Calculated properties

With PBE0, we obtain for Hf3ZrPd4Ge4 (space group Pm) (-1% biaxial strain in the (001) plane) a strain energy per atom of 3.279 meV atom⁻¹ and an avg. in-plane stress (+ = tension) of -3.132 GPa.

With HISS, we obtain for Ta2CrCu (space group P4/mmm) a θ_D from the mean sound velocity of 279.7 K.

Calculations on Sc2C (discandium carbide) (space group P-3m1) (under an applied pressure of 8 GPa) with HSE06 yield a mean density of states in a window of roughly ±0.2 eV centred on E_F of 0.459 states/eV per atom and a mean Fermi velocity ⟨v_F⟩ of 2.711 10⁵ m/s.

With r²SCAN, we obtain for RuWO5 (space group C2/c) (on the lattice of TaWO5) an average nearest-neighbour interatomic distance of 1.882 angstrom and an avg. NN distance at the Ru site (5 neighbors) of 1.997 angstrom.

Calculations on Sc2Cu2GeSiSb2 (space group P-4m2) with r²SCAN+SOC yield a V/N of 18.4 Å^3/atom.

With PET-OMat-S (machine-learned potential), we obtain for Cr2AgCu (space group P4/mmm) a heat of formation of 0.53 eV/atom.

Calculations on rutile-type ZrO2 (space group P42/mnm) with rigid-ion Morse (force field) yield a V/N of 12.8 Å^3/atom. When ZrO2 (P21/c) is measured, the volume is 11.72 Å³/atom (diffraction).

With r²SCAN, we obtain for HfTaC2 (space group R-3m) a V/N of 11.7 Å^3/atom.

Calculations on Ga5N2P3 (space group R3m) with PET-OMat-S (machine-learned potential) (remark: without LO-TO splitting) yield an ω_max(Γ) of 589 1/cm.

With HSE06, we obtain for Mo3Cu (space group Pm-3n) a mean density of states in a window of roughly ±0.2 eV centred on E_F of 0.598 states/eV per atom.

With GGA-PBEsol, we obtain for Mg6TiO8 (space group Fm-3m) (uniaxial ε_[001] = +2%, ε_⊥ = 0) (remark: without LO-TO splitting) an ω_max(Γ) of 643 1/cm.

With r²SCAN+D3(BJ), we obtain for C5H7Br2N5 (space group Pnma) (lattice fixed to that of C5H7Cl2N5) a calculated min. direct gap of 2.716 eV.

With optB88-vdW, we obtain for InGaAsSb (space group P4/mmm) a heat of formation of 0.02 eV/atom.

Calculations on Ti2FeCo2 (space group Immm) with PBEsol+DMFT yield a highest long-lived on-site d-electron moment in the paramagnetic (PM) phase of 1.045 Bohr magnetons, a largest instantaneous d-electron local moment of 2.010 Bohr magnetons and a quasiparticle mass renormalisation of 1.885.

With MACE-MPA-0 (machine-learned potential), we obtain for Mg2LaBiO6 (space group R3) (R3-ordered, unlike-pair fraction 50%) an energy relative to the R3 ordering with 100% unlike pairs of 46.04 meV atom⁻¹.

Calculations on AgInMnTe2 (space group I-4m2) with SevenNet-l3i5 (machine-learned potential) yield a highest Γ-point phonon frequency of the simulation cell of 142.5 1/cm.

With GGA-PBEsol, we obtain for K2AgRhCl6 (space group Fm-3m) a V/N of 23.9 Å^3/atom.

With GGA-PBEsol, we obtain for Gd3Pt2AuIn3 (space group P-62m) a K_0 of 102 GPa.

With r²SCAN, we obtain for NaSeO2F (space group P21/m) a heat of formation of -1.60 eV/atom.

With rev-vdW-DF2, we obtain for NbMoS2Se2 (space group R3m) (under an applied pressure of 3 GPa) a V/N of 18.6 Å^3/atom.

With HSE06, we obtain for LaNd2SnO (space group P4/mmm) (-1% (001) biaxial strain) a magnetic moment per atom of 1.58 μ_B/atom.

Calculations on Ti3SiC (space group Pm-3m) with OFR2 yield a V/N of 13.8 Å^3/atom.

With HSE06+D3(BJ), we obtain for C16H6F4N2O2 (space group P21/c) (under an applied pressure of 2 GPa) a calculated min. direct gap of 1.700 eV.

Calculations on BaCa2Sn4 (space group Immm) with GGA-PBEsol yield a θ_D from the mean sound velocity of 198.7 K.